Simulation summary

GeSi2 (space group Cm) by Tersoff (force field) => mean atomic volume 20.8 Å^3/atom
ordered Hf0.75Zr0.25S1.5Se0.5 (space group Cm), +2.4% biaxial strain in the (100) plane by PBE+D3(BJ) => mean atomic volume 23.2 Å^3/atom
Si5C3Ge2 (space group R3m) by PBEsol => mean atomic volume 13.5 Å^3/atom
TlCu4Se3 (space group P4/mmm), -2% uniaxial strain along [001] by PET-OMAD-S (machine-learned potential) => mean atomic volume 18.5 Å^3/atom
ordered Sn0.5Si0.5S2 (space group I-4) by PBEsol => c13 20.21 GPa, c33 35.15 GPa, c44 21.18 GPa
GaS (gallium(II) sulfide) (space group P63/mmc), started as NiAs type by r2SCAN => electronic DOS in a window of about ±0.2 eV centered on the Fermi energy 0.283 states/eV per atom, mean Fermi velocity ⟨vF⟩ 7.971 10⁵ m/s
FeCu (space group P4/mmm) by PBEsol => density 8.803 g/cc, mean nearest-neighbor separation 2.444 angstrom, lattice parameter a 2.444 angstrom, c lattice constant 11.31 angstrom, average distance from the Fe site to its 12 nearest neighbors 2.528 angstrom
GeBiSb3S7 (space group P3m1), at 0.5 GPa by PBE0@PBE => theoretical band-gap energy 1.32 eV
wurtzite aluminum antimonide (space group P63mc) by PBE+D3(BJ) (remark: doubtful) => static dielectric constant κ 12.7 [measured: AlSb (F-43m): static permittivity = 11 (300 K)]
Li2CSe3 (space group P63/mcm) by PBE => E_form -0.30 eV atom⁻¹
TiMoTe4 (space group P-6m2) by rev-vdW-DF2 => mean atomic volume 26.1 Å^3/atom
ScGe2SbTe5 (space group P3m1) by rev-vdW-DF2 => me* 0.26 m₀
ordered TlCl0.5Br0.5 (space group P4/mmm) by MACE-MPA-0 (machine-learned potential) => E_form -1.02 eV atom⁻¹
Fe3CoNi8 (space group Pmmm) by MEAM (force field) => mean atomic volume 11.2 Å^3/atom
ordered Sc0.25Ga0.5Al0.25N (space group Pm), -1% uniaxial strain along [010] by revPBE => me* 0.27 m₀
ordered Cd0.5Zn0.5S (space group Pmc21) by Stillinger-Weber (force field) => lowest Γ-point phonon frequency excluding acoustic modes (imaginary reported as negative) 84.39 1/cm
NbMo3S8 (space group P-6m2), -1.5% uniaxial strain along [0001] by PBE+D3(BJ) => lattice parameter a 3.187 angstrom, c lattice constant 23.61 angstrom, density 5.093 g/cc, mean nearest-neighbor separation 2.413 angstrom, minimum first-shell distance around S 2.404 angstrom, longest S bond length in the first coordination shell 2.440 angstrom
ordered Cd0.5Hg0.5S0.5Se0.5 (space group P3m1) by RPBE+U => mean atomic volume 29.7 Å^3/atom
GeSiO4 (space group Cmmm), -1% uniaxial strain along [100] by HSE06@PBE => theoretical minimum direct band gap 4.682 eV
Tl2FeO2 (space group Ibam) by PBE+U => E_form -0.98 eV atom⁻¹
chalcopyrite CuAlSe2 (space group I-42d), -1.5% biaxial strain in the (001) plane by PBEsol => total energy per atom referenced to zero strain 2.559 meV/atom, average in-plane stress (tensile positive) -1.262 GPa
face-centered cubic titanium, +1.6% uniaxial strain along [110] by PBE => mean atomic volume 17.4 Å^3/atom [measured: unstrained Ti (P63/mmc): volume = 17.66 Å³/atom (diffraction)]
ordered In0.375Al0.625As (space group Cm), on the lattice of In3Al5P8 by BLYP+D3 => theoretical band-gap energy 1.47 eV
Sr2HfSnO6 (space group I4/m), -1% biaxial strain in the (001) plane by MACE-MPA-0 (machine-learned potential) => mean atomic volume 13.6 Å^3/atom